| compound | space group | case | functional | result | observed |
|---|---|---|---|---|---|
| GeMg2O6Ti | R3 | - | PBE | lowest optical phonon frequency at Γ (imaginary shown as negative) 188.2 1/cm | - |
| ordered Sc0.8Ga0.2N | R-3m | - | PET-OMAD-S (machine-learned potential) | VRH shear modulus G 120.3 GPa; Young's modulus E in the Hill approximation 298.8 GPa; elastic stiffness coefficient c11 391.4 GPa; elastic stiffness coefficient c12 105.7 GPa; elastic stiffness coefficient c13 86.23 GPa; elastic stiffness coefficient c33 401.3 GPa | - |
| C5Si9 | R3m | - | MACE-MPA-0 (machine-learned potential) | incompressibility 145 GPa | - |
| GeO7SiY2 | Cm | - | SevenNet-0+D3(BJ) (machine-learned potential) | lowest optical phonon frequency at Γ (imaginary shown as negative) 86.18 1/cm | - |
| Ba2O6SnTi | P4/mmm | - | rigid-ion Morse (force field) | mean atomic volume 13.4 Å3/atom | - |
| fluorite-type NbH2 | Fm-3m | - | WC | density of electronic states g(E) within roughly 0.2 eV on either side of the Fermi level 0.323 states/eV per atom; mean carrier speed at the Fermi energy 5.539 10⁵ m/s; VRH shear modulus G 85.26 GPa; Young's modulus E in the Hill approximation 223.1 GPa; elastic stiffness coefficient c11 293.7 GPa; elastic stiffness coefficient c12 143.8 GPa | - |
| ScN | P63/mmc | - | GLLB-SC | hole effective mass (harmonic mean over directions) 0.447 m_e | - |
| ZrTaCSi | R3m | - | PET-MAD-S 1.6 (machine-learned potential) | mean atomic volume 14.9 Å3/atom | - |
| Ag3GaPd3Sb | R3m | - | PBEsol | mean atomic volume 16.5 Å3/atom | - |
| face-centered cubic gold | - | - | WC | mean atomic volume 17.1 Å3/atom | volume 16.88 Å³/atom (293 K, diffraction) |
| rock-salt lanthanum arsenide | - | at 1 GPa | MACE-MPA-0 (machine-learned potential) | mean atomic volume 29.4 Å3/atom | LaAs (Fm-3m) at ambient pressure: volume 29.09 Å³/atom (diffraction) |
| CdO3Zn2 | Cm | - | HSE06@PBE | calculated Eg^dir 1.745 eV | - |